SrCuCrF7 in C2/c, monoclinic was studied in r2SCAN, where its maximal altermagnetic spin-splitting energy equals 0.29 eV, its average AM spin splitting equals 0.053 eV and its altermagnetic (AM) stabilisation energy ΔE = min(E_non-AM) − min(EAM) equals 0.3 meV per magnetic atom.

Within r2SCAN, ThRhAl in P-62m, hexagonal is found to have an E_f of -0.95 eV atom⁻¹.

Within r²SCAN+rVV10, KIO4 in I41/a, tetragonal is found to have an atomic volume of 16.6 Å^3/atom. In experiments on it, the volume is 17.49 Å³/atom (diffraction).

S3O3F10 in P1, triclinic was studied in r²SCAN+D4, where its E_f equals -1.70 eV atom⁻¹.

S8O in Cm was studied in r²SCAN+D4, where its calculated direct band gap equals 2.77 eV.

Within r2SCAN, BaAl2S4 in P4/nbm, tetragonal is found to have a magnetic moment per atom of 0.00 μB per atom.

Ba2SrWO6 in P21/c, monoclinic was studied in HSE06, where its calculated Eg equals 4.38 eV.

Within r²SCAN+U, FeAsO4 in Cmcm, orthorhombic is found to have a largest local moment of 3.97 μB, a magnetic polarization J of 0.00 T and a FM stabilisation energy against the most favourable competing order of -26.9 meV per magnetic atom. Experimentally, FeAsO4 (P21/c) has an ordered moment of 4.01 μB (for Fe, 4.2 K, time-of-flight neutron powder diffraction).

GdPtIn in P-62m was studied in r2SCAN, where its bulk elastic modulus equals 107 GPa.

Within r2SCAN, K3BaFeO3 in Cmcm is found to have a largest local moment of 2.49 μB, a magnetic polarization J of 0.00 T and a FM stabilisation energy against the most favourable competing order of -5.7 meV per magnetic atom.

Within r²SCAN, with faces that PET-OMat relaxed and DFT didn't, KO3 in I4/mcm, tetragonal is found to have a formation energy of a 5 nm nanoparticle (slabs relaxed with an MLIP only) of -0.650 eV atom⁻¹.

Ar4CsKSe in P-6m2, hexagonal was studied in HSE06, where its calculated Eg equals 2.51 eV.

VO in C2/m, monoclinic was studied in HSE06, where its E_f equals -2.46 eV atom⁻¹. When VO (face-centred cubic, Fm-3m) is measured, the formation enthalpy is -2.238 eV/atom (298 K).

Within r²SCAN+U+rVV10, KMnO2 in Pmma is found to have a largest local moment of 3.33 μB, a magnetic polarization J of 0.00 T and a FM stabilisation energy against the most favourable competing order of -50 meV per magnetic atom.

CaHfO3 in Pnma was studied in r²SCAN+rVV10, where its density ρ equals 7.72 g/cm3, its signed distance to the hull of all other phases (positive above) equals 143 meV atom⁻¹ and its cohesive energy equals 7.06 eV atom⁻¹.

Within r2SCAN, MoCoB2 in Pnma is found to have a density ρ of 8.11 g/cm3, a signed distance to the hull of all other phases (positive above) of 52 meV atom⁻¹, a cohesive energy of 6.04 eV atom⁻¹ and a Fermi-level density of states of 0.47 per eV per atom.

ZrTiF6 in Fm-3m, cubic was studied in PBE, where its calculated Eg equals 0.00 eV.

PbBiSbTe4 in R3m, rhombohedral was studied in HSE06, where its calculated Eg equals 0.91 eV.

Within r²SCAN+D4, SiF4 in I-43m is found to have a density ρ of 2.34 g/cm3 and a signed distance to the hull of all other phases (positive above) of -3342 meV atom⁻¹. When it is measured, the density is 2.18 g/cm³.

Within HSE06, LiPbOBr in Pnma, orthorhombic is found to have a calculated direct band gap of 3.36 eV.

Within r2SCAN, Sr2CuTcO5 in Pmmm, orthorhombic is found to have a density ρ of 5.84 g/cm3, a signed distance to the hull of all other phases (positive above) of 51 meV atom⁻¹, a cohesive energy of 5.26 eV atom⁻¹ and a Fermi-level density of states of 0.12 per eV per atom.

Au3Zn in I4/mcm, tetragonal was studied in r2SCAN, where its density ρ equals 16.30 g/cm3, its signed distance to the hull of all other phases (positive above) equals 21 meV atom⁻¹, its cohesive energy equals 3.06 eV atom⁻¹ and its Fermi-level density of states equals 0.28 per eV per atom.

CaBe(CO3)2 in I-42d was studied in r2SCAN, where its density ρ equals 2.77 g/cm3 and its cohesive energy equals 6.05 eV atom⁻¹.

Mg3Zr2N3 in I4/mmm, tetragonal was studied in LDA, where its density ρ equals 4.58 g/cm3 and its Fermi-level density of states equals 0.20 per eV per atom.